Task: estimate the PET-OMat-S+D3(BJ) (machine-learned potential) result for Ba2MgS2Cl2 (I4/mmm).
Answer: volume 27.4 Å³/atom

Q: What does PET-OMat-S (machine-learned potential) give for rhombohedral Pt (platinum) (R-3m)?
A: The volume is 15.7 Å³/atom.
In the lab, Pt (Fm-3m) shows a volume of 15.09 Å³/atom (diffraction).

Q: What does DFT-HSE06 give for monoclinic WAs₂ (tungsten diarsenide) (C2/m)?
A: The volume is 16.7 Å³/atom.

Task: estimate the PET-OMAD-S (machine-learned potential) result for monoclinic SnPtO₄ (P2/m).
Answer: volume 11.5 Å³/atom

Task: estimate the DFT-PBEsol result for monoclinic KHClI (Pm) (under 2 GPa).
Answer: volume 26.4 Å³/atom

Task: estimate the LAK result for tetragonal Rb₂Na₂SeTe (P4mm).
Answer: volume 34.2 Å³/atom

Q: What does PET-MAD-S 1.6 (machine-learned potential) give for LaAl2B2 (P-3m1)?
A: The volume is 16.3 Å³/atom.

Task: estimate the rev-vdW-DF2 result for monoclinic In₂AlSb₃ (Cm).
Answer: volume 26.4 Å³/atom

Task: estimate the r2SCAN+rVV10 result for tetragonal SrC₂ (strontium acetylide) (P4₂/mnm).
Answer: volume 20.4 Å³/atom
When SrC2 (I4/mmm) is measured, the volume is 19.09 Å³/atom (diffraction).

Q: What does DFT-r2SCAN give for tetragonal BaFeRhP₂ (I-4m2) (-0.5% strain applied along the [001] axis)?
A: The volume is 18.8 Å³/atom.

Q: What does DFT-HSE06 give for ZrIn2Ga (I4/mmm)?
A: The volume is 20.6 Å³/atom.

Task: estimate the DFT-PBEsol result for trigonal CuAsS (P-3m1) (under biaxial strain of -2.4% in the (10-10) plane).
Answer: volume 18.4 Å³/atom
Experimentally, unstrained CuAsS (Pnma) has a volume of 19.35 Å³/atom (298 K, diffraction).